PW91 run on ZrGeO4 in P-4m2 finished: volume = 11.0 Å³/atom; vs experiment: ZrGeO4 (I41/a): volume 10.41 Å³/atom (diffraction)